First-principles data

1. monoclinic Hf2S6Zr [C2/m], biaxial ε∥ = +1%, (001) plane: DFT-LDA calculated direct band gap 0.867 eV
2. Cd4Zn2Se3Te3 [Cm]: GLLB-SC mh* (harmonic average over directions) 0.229 mₑ
3. rhombohedral K2Li2NbO12Ta3 [R3]: DFT (PBEsol) density ρ 6.215 g/cc, average nearest-neighbor distance ⟨dNN⟩ 2.011 angstrom, unit-cell edge length a 5.535 angstrom, c-axis lattice parameter 27.79 angstrom, average K-site bond length (6 nearest neighbors) 2.690 angstrom
4. rhombohedral CoNb2NiSi2 [R-3m]: r2SCAN meta-GGA calculated band gap 0.00 eV
5. CaZn4Cu [Cmmm], +0.75% biaxial strain in the (001) plane: PET-MAD-S 1.6 (machine-learned potential) E_strain 0.733 meV/atom, average in-plane stress (tensile positive) 0.931 GPa
6. anti-NiAs-type NNb, +1.6% uniaxial strain parallel to [0001]: DFT (PBEsol) average transverse strain -0.331 %
7. monoclinic Ge2O6Ti [C2]: r2SCAN meta-GGA K0 24 GPa
8. rhombohedral ordered Ga0.5Al0.5N [R3m]: DFT (PBEsol) unit-cell edge length a 3.138 angstrom, c-axis lattice parameter 15.37 angstrom, density ρ 4.741 g/cc, average nearest-neighbor distance ⟨dNN⟩ 1.905 angstrom, min. Ga–1NN distance 1.935 angstrom, distance from Ga to its farthest first-shell neighbor 1.957 angstrom
9. TiO2 [P42/nmc]: Buckingham (force field) cell volume per atom 9.6 Å³ per atom; vs expt.: TiO2 (P42/mnm): volume = 10.39 Å³/atom (300 K, diffraction)
10. cubic BiCl6Cs2Li [Fm-3m], external pressure of 4 GPa: PET-OMAD-S (machine-learned potential) cell volume per atom 25.4 Å³ per atom
11. orthorhombic BiO4Ta [Pmn21]: PBE0@PBE calculated direct band gap 4.804 eV; vs expt.: BiO4Ta (P-1): band gap = 3.06 eV (powder, UV-vis diffuse reflectance)
12. GeIn2Te4, two-dimensional crystal: DFT (PBE) density of electronic states g(E) within roughly 0.2 eV on either side of the Fermi level 0.191 states/eV per atom
13. MgCoTe2 [P-4m2]: DFT (PBEsol) (remark: not the ground state; doubtful) magnetic moment per atom 0.30 μB per atom
14. orthorhombic ordered InSe0.5S0.5 [Pnma]: PET-OMat-S+D3(BJ) (machine-learned potential) E_form -0.54 eV atom⁻¹
15. orthorhombic AgCuO [Cmcm], biaxial ε∥ = +1.5%, (100) plane: PBE+D3(BJ) electron effective mass 3.44 mₑ
16. CsRbZrBr3I3 [C2]: DFT (PBEsol) density ρ 4.452 g/cc, average nearest-neighbor distance ⟨dNN⟩ 2.920 angstrom, unit-cell edge length a 10.71 angstrom, unit cell dimension b 11.48 angstrom, c-axis lattice parameter 7.741 angstrom, β (conventional cell) 133.2 deg